Calculations on trigonal NbVN2 in P3m1 with GGA-PBE yield a volume of 12.0 Å³/atom.

Calculations on MnO2 in P42nm (+2% biaxial strain in the (001) plane) with GGA-PBE yield a largest spin moment on one atom of 2.515 μB and a mean in-plane stress, positive in tension of 6.872 GPa. When unstrained MnO2 (P42/mnm) is measured, the ordered moment is 2.34 μB (for Mn).

With rev-vdW-DF2, we obtain for CrS2 in P-3m1 (-2.4% uniaxial strain along [1-100]) a mean transverse strain of 0.683 %.

With GGA-PBE, we obtain for FeNi5O6 in C2/m (+2% biaxial strain in the (001) plane, other dimensions held) (remark: not the ground state; doubtful) a density of states within about 0.4 eV of the Fermi level of 0.571 states/eV per atom, a spin polarisation near the Fermi level of -55.51 % and an energy relative to the unstrained cell of 8.790 meV/atom.